Calculated properties

compound  space group  case  experiment  theory  remark  result
K2Ca4USi4O16  No. 2  -  -  r2SCAN  -  energy of formation -3.17 eV/atom
chalcopyrite ZnGeP2  No. 122  -  volume = 20.05 Å³/atom (diffraction)  r2SCANh  -  volume 19.9 Å³/atom
LaCuSn  No. 194  -  -  r2SCAN  -  spin polarisation of the current, negative for the minority spin 0.00 %; lowest plasma frequency of any direction 1.29 eV; highest plasma frequency of any direction 2.30 eV; resistivity times mean free path 63.8 10⁻¹⁶ Ω m²; resistivity times mean free path, along the best axis 50.2 10⁻¹⁶ Ω m²; resistivity times mean free path, along the worst axis 139.0 10⁻¹⁶ Ω m²
gamma-Ni31Si12  -  helium interstitial defect  -  r2SCAN  -  binding energy of one added He atom -3.13 eV; volume that one added He atom takes up 9.5 Å³; change of the cell's net moment with one He atom added 0.00 μB
α-ZnP2O6  No. 15  -  ZnP2O6 (phase not stated): formation enthalpy = -497.9 kcal/mol (single crystal, 298.15 K)  r2SCAN  -  energy of formation -2.22 eV/atom
Ga2Te5  I4/m  (100) surface  -  r2SCAN  on (100), C next to Ga, H to Te  barrier to splitting adsorbed CH4 in r2SCAN 2.61 eV; barrier to splitting gaseous CH4 in r2SCAN 2.516 eV; energy of CH4's fragments side by side in r2SCAN 2.02 eV; transition-state energy for splitting CH4 in r2SCAN 2.52 eV
ScTaO4  C2/m  -  -  HSE06  -  calculated band gap 5.24 eV
TmNiSi2  No. 63  (001)-oriented surface, no spin  -  r2SCAN  -  work function 4.23 eV
AgZnGaS3  No. 8  -  -  r2SCAN+rVV10  -  volume 20.6 Å³/atom
HfNi6Si4  No. 166  (01-15)-oriented surface, no spin  -  PBEsol  -  work function 4.84 eV
CsY2CuS4  No. 63  -  -  r2SCAN  -  electronic permittivity by r2SCAN 5.87
Gd3CoAl3Si2  P-62m  -  -  r2SCAN  -  net moment 0.00 μB/atom
InSn2As  No. 122  -  -  r2SCAN+rVV10  -  net moment 0.00 μB/atom
CuAlSnS4  No. 74  -  -  r2SCAN+rVV10  -  elongation of the equilibrium shape 1.02; flatness of the equilibrium shape 1.09; share of the equilibrium shape on its main form of face 26 %; mean surface energy of the equilibrium shape 0.70 J/m²; formation energy of a 5 nm particle -0.687 eV per atom; sphericity of the equilibrium shape 0.93
ordered Sc0.25Al0.75N  No. 8  lithium interstitial defect  -  r2SCAN, against HSE06's band edges  -  defect's donor level, below the conduction-band bottom 0.80 eV; defect's deepest level, from the nearer band edge 0.80 eV
CaNi4Zn  No. 65  -  -  r2SCAN+rVV10  -  calculated band gap 0.00 eV
ordered Ga2GeSe0.125S0.875  No. 82  (101)-oriented surface  -  r2SCAN  may be polar  surface energy 0.80 J/m2
ZnBe2S3  No. 36  -  -  r2SCAN+rVV10  -  mean surface energy of the equilibrium shape 0.85 J/m²; share of the equilibrium shape on its main form of face 23 %; flatness of the equilibrium shape 1.01; formation energy of a 5 nm particle -1.025 eV per atom
ordered CsSnI0.5Cl2.5  No. 38  substitutional phosphorus impurity at the chlorine site  -  the study of a defect (r2SCAN+rVV10, against HSE06's band edges)  -  defect's formation energy in mid-gap, under the growth that favours it 1.34 eV
Hf2Al  No. 140  -  -  PBEsol  -  energy of formation -0.25 eV/atom
La3CuSiS7  No. 173  -  -  HSE06  -  calculated least direct gap 2.81 eV; calculated band gap with spin-orbit coupling 2.65 eV
PrMnGe  No. 129  -  -  r2SCAN  -  energy of the cheapest swap of two unlike atoms 3.15 eV
FePt5  No. 65  (131)-oriented surface  -  r2SCAN  on (131), next to Pt  barrier to splitting adsorbed H2S in r2SCAN 0.11 eV; energy of H2S's fragments side by side in r2SCAN -1.39 eV; transition-state energy for splitting H2S in r2SCAN -0.719 eV
Ca6Ag2Al  Immm  (101) surface  -  r2SCAN  perhaps lowered by a distortion  surface energy 0.64 J/m2